DFT results

* Y2BiO2 [I4/mmm]: AM05 DOS within ~0.2 eV of EF 0.119 states/eV per atom
* Sn2Ag2Sr [I4/mmm, No. 139]: WC DOS within ~0.2 eV of EF 0.343 states/eV per atom
* Cu3Au-type Mn3Ge, +2.4% uniaxial deformation along [001], cell otherwise fixed: DFT (LDA) DOS within ~0.2 eV of EF 1.334 states/eV per atom, average Fermi velocity 1.398 10⁵ m/s, spin polarization P close to the Fermi level -44.72 %, maximum atom-resolved spin moment 2.355 Bohr magnetons [lab value: unstrained Mn3Ge (Pm-3m): ordered moment = 0.87 μB (powder, for Mn, saturation magnetisation per Mn)]
* Rh2WMg [P4/mmm, No. 123], (100) plane strained biaxially by +1.5%: DFT (LDA) DOS within ~0.2 eV of EF 0.662 states/eV per atom, average Fermi velocity 4.990 10⁵ m/s
* Zr3S4Te2 [P-3m1, No. 164], pressure: 1.5 GPa: v2-sregTM DOS within ~0.2 eV of EF 0.244 states/eV per atom
* AgTeF6 [Fm-3m, No. 225], (111) plane strained biaxially by +2.4%: WC DOS within ~0.2 eV of EF 0.174 states/eV per atom
* Al2Ru2La [I4/mmm, No. 139], same cell size and shape as LaRu2Ga2: DFT (PBEsol) DOS within ~0.2 eV of EF 0.636 states/eV per atom, intraband plasma frequency ωp (isotropic average) 3.818 eV, unscreened plasma energy in the basal plane 3.301 eV, unscreened plasma frequency along c 4.685 eV, (ρλ)_avg over directions 14.54 10⁻¹⁶ Ω m², product of resistivity and electron mean free path in the ab plane 20.32 10⁻¹⁶ Ω m²
* AlZn2LaGe [Imm2, No. 44]: DFT (PBEsol) DOS within ~0.2 eV of EF 0.366 states/eV per atom, GH 44.98 GPa, modulus of elasticity (Hill average) 114.3 GPa, intraband plasma frequency ωp (isotropic average) 3.065 eV, (ρλ)_avg over directions 27.03 10⁻¹⁶ Ω m², Poisson's ratio (Voigt–Reuss–Hill average) 0.270